Calculations on the tin platinum sulfide SnPtS4 in P3m1 with DFT (LDA) yield a V/N of 19.8 Å³/atom.
With LDA+SOC, we obtain for NaBi in P4/mmm a density of states within about 0.2 eV of the Fermi energy of 0.316 states/eV per atom and an average vF of 9.235 10⁵ m/s.
Calculations on brookite TiO2 in Pbca with DFT (PBEsol) yield an elastic Debye temperature θD of 687.3 K. Measurements on TiO2 (phase not stated) find a Debye temperature of 758 K (approximate).
Calculations on the indium gallium arsenide In2GaAs3 in Imm2 (same cell size and shape as In2GaSb3) with PET-MAD-S 1.6 (machine-learned potential) yield a modulus of rigidity (Hill average) of 24.84 GPa, a Young's modulus (Voigt–Reuss–Hill average) of 51.90 GPa, a Poisson's ratio (Hill) of 0.045, a polycrystalline longitudinal sound velocity of 3.436 km/s, an aggregate shear-wave velocity VS of 2.373 km/s and an elastic Debye temperature θD of 239.9 K.
Calculations on ordered Zr0.25Hf0.75Si in Cmc2_1 (ordered Cmc21 structure with 50% unlike-atom pairs) with DFT (r2SCAN) yield a formation energy of -0.89 eV atom⁻¹.
Calculations on B3 MgO with SevenNet-0 (machine-learned potential) yield a V/N of 12.3 Å³/atom. When MgO (Fm-3m) is measured, the volume is 9.35 Å³/atom (300 K, diffraction).
Calculations on the Mn-Co-Ni compound Mn2CoNi in P2/m (+2.4% isotropic strain within the (001) plane) with DFT (PBEsol) yield a distance from Co to its farthest first-shell neighbor of 2.481 Å and a strain along the (001) plane normal of -1.153 %.
Calculations on zinc-blende InP in F-43m with GW (G0W0 from PBE) yield a theoretical minimum direct energy gap of 0.901 eV. Experimentally, it has a band gap of 1.34 eV (298 K).
Calculations on SnGe7SSe7 in Pm (under uniaxial strain of -0.75% in the [001] direction) with optB88-vdW yield a directional harmonic mean hole mass ⟨1/mh*⟩⁻¹ of 0.463 m_e.
With PET-MAD-S 1.6+D3(BJ) (machine-learned potential), we obtain for ordered AlSe0.5S0.5 in P-6m2 a V/N of 23.4 Å³/atom.
Calculations on ordered Ta0.5Nb0.5Co2 in R-3m (under uniaxial strain of -1% in the [1-100] direction) with DFT (PBEsol) yield a net spin moment of 0.05 μB per atom.
With revPBE, we obtain for the indium gallium nitride In2GaN3 in P3m1 (remark: doubtful: the gap is so narrow that the bands may be crossed or inverted) a theoretical minimum direct energy gap of 0.034 eV.
Calculations on ordered AlP0.75As0.25 in Amm2 with DFT (PBEsol) yield a crystal density of 2.719 g/cm^3, an average nearest-neighbor distance of 2.379 Å, an a of 3.907 Å, a b-axis length of 7.811 Å, a lattice parameter c of 11.04 Å and a mean bond length between the Al site and its 4 nearest neighbours of 2.392 Å.
With DFT (PBEsol), we obtain for baddeleyite (ZrO2) (uniaxial ε_[001] = +2%, ε⊥ = 0) an average nearest-neighbor distance of 2.086 Å, a d_min(Zr–first shell) of 2.050 Å and a distance from Zr to its farthest first-shell neighbor of 2.291 Å.
Calculations on InLiH2F2 in R3m (at 8 GPa) with RPBE yield a directional harmonic mean hole mass ⟨1/mh*⟩⁻¹ of 0.784 m_e.
Calculations on InGaZnO4 in R3m (+0.75% biaxial strain in the (0001) plane) with RPBE (remark: doubtful: it includes the strain energy of another functional's geometry) yield an E_strained − E_unstrained of -1.273 meV/atom.